Q: What does r2SCAN0 give for MnCuO<sub>2</sub> (C2/m)?
A: The computed least direct gap is 3.46 eV.

Q: What does an optimally tuned hybrid with spin-orbit coupling give for defect chalcopyrite Ga<sub>2</sub>ZnSe<sub>4</sub> (I-4) (r2SCAN-optimized structure)?
A: The computed least direct gap is 2.80 eV.
As measured, it has a band gap of 2.47 eV (powder, 295 K, diffuse reflectance).